At the PBE against the same mixture level, LuLiGe$_{2}$O$_{6}$ [P$\bar{3}$1c] (compare: mixture) shows a formation energy from competing phases (GGA-PBE) of 37 meV per atom.
According to LAK, ZnRbP [P6$_{3}$/mmc] has a theoretical minimum direct band gap of 1.29 eV.
According to r²SCAN, PtKAs [P6$_{3}$/mmc] (no spin) has an E$_{form}$ of -0.52 eV atom⁻¹.
At the HSE level, NaPO3 [C2] shows a volume of 13.5 A^3/atom. Experimentally, NaPO3 (P21/c) has a volume of 13.00 Å³/atom (diffraction).
At the GGA-PBE level, HfZnN$_{2}$ [P3m1] shows a mass per unit volume of 9.17 g cm⁻³ and an atomisation energy per atom of 5.45 eV atom⁻¹.
According to r²SCAN, SnRhTa [F$\bar{4}$3m] (temperature: 900, doping: 20) has a Fermi surface complexity factor at 900 K for an electron concentration of 10²⁰ cm⁻³ of 2.2, a best-to-worst-axis S²σ ratio at 900 K, at the electron concentration that maximises the best-axis S²σ of 1.0, a p-type N$_{v}$*K* at 900 K and a carrier density of 10²⁰ cm⁻³ of 8.1 and a p-type power factor anisotropy at 900 K (best-axis peak over worst-axis value at the same doping) of 1.0.
At the r²SCAN0 level, K$_{3}$BF$_{6}$ [Fm$\bar{3}$m] shows a theoretical band gap of 10.18 eV.
At the GGA-PBE level, stannous selenide [Cmcm] shows a magnetic moment per atom of 0.00 μB/atom.
According to rev-vdW-DF2, BSF [Cm] has a magnetic moment per atom of 0.00 μB/atom.
According to r²SCAN+rVV10, Ti2N2IF [C2/c] has a mass per unit volume of 4.16 g cm⁻³ and an atomisation energy per atom of 5.60 eV atom⁻¹.
According to r²SCAN, NbPtIn [F-43m] has a volume of 20.2 A^3/atom.
At the r²SCAN level, K4ZnFe2GeO8 [P1] shows a volume of 15.4 A^3/atom.